First-principles data

Crystal  Space group  Case  Theory  Remark  Result  observed
Ti4PdPt3Sn4  P-43m  -  hybrid DFT (HSE06)  -  calculated bandgap 1.09 eV  -
tetragonal MgCdCu$_{2}$O$_{4}$  P4mm, No. 99  pressure: 5 GPa  rev-vdW-DF2  -  average volume per atom 11.7 A^3/atom  -
CuAu-ordered InGaSb$_{2}$  P$\bar{4}$m2, No. 115  -  r2SCAN+D4  doubtful: the gap is so narrow that the bands may be crossed or inverted  calculated bandgap 0.12 eV  Ga0.5In0.5Sb (alloy, F-43m): band gap 0.43 eV
rutile molybdenum dioxide  P4$_{2}$/mnm, No. 136  at 5 GPa, from an initial Pnnm structure  DFT-LDA  -  net magnetic moment μ 0.41 Bohr magnetons per atom  -
trigonal InGaAsSb  P3m1, No. 156  -  DFT-LDA  -  density of states N(E) averaged over approximately E$_{F}$ ± 0.2 eV 0.108 states/eV per atom  -
cubic Ti$_{4}$Co$_{7}$Ge$_{6}$  Im$\bar{3}$m, No. 229  -  MACE-MPA-0 (machine-learned potential)  -  average volume per atom 13.2 A^3/atom  -
cubic indium germanate (In$_{2}$Ge$_{2}$O$_{7}$)  Fd$\bar{3}$m, No. 227  -  PBE+D3  -  calculated bandgap 1.32 eV  In2Ge2O7 (C2/m): band gap 4.43 eV
tetragonal Be$_{3}$MgO$_{4}$  I$\bar{4}$2m, No. 121  -  HSE06@PBE  -  calculated bandgap 7.47 eV  -
rhombohedral AuLaTe$_{2}$  R$\bar{3}$m, No. 166  -  HSE06@PBE  -  calculated lowest direct band-gap energy E$_{dir}$ 1.744 eV  -
hexagonal manganese sulfide (MnS)  P6$_{3}$/mmc, No. 194  -  PW91  not the ground state  net magnetic moment μ 1.08 Bohr magnetons per atom  -
trigonal Cd$_{2}$Zn$_{2}$S$_{3}$Se  P3m1, No. 156  -  GLLB-SC  -  harmonic average of the effective mass of holes over crystal directions 0.406 m_0  -
orthorhombic BaSrHf₂O₆  Cmmm  -  MACE-MPA-0 (machine-learned potential)  -  average volume per atom 14.5 A^3/atom  -
CdHg2SeTe2  P3m1  -  DFT (r2SCAN)  -  lowest zone-center optical phonon frequency (negative if imaginary) 18.78 1/cm  -
hexagonal SnGe$_{2}$  P$\bar{6}$m2, No. 187  ε$_{biax}$ = +2% in the (0001) plane, all other strains zero  DFT (PBE)  -  strain energy 7.573 meV per atom; avg. in-plane stress (+ = tension) 2.219 GPa  -
TaVO5  Cmmm  at 4.5 GPa  DFT (PBEsol)  -  average volume per atom 16.6 A^3/atom  TaVO5 (Pnma) at ambient pressure: volume 16.19 Å³/atom (diffraction)
cubic As$_{2}$Sn$_{2}$O$_{7}$  Fd$\bar{3}$m, No. 227  -  B3LYP  -  calculated lowest direct band-gap energy E$_{dir}$ 4.003 eV  -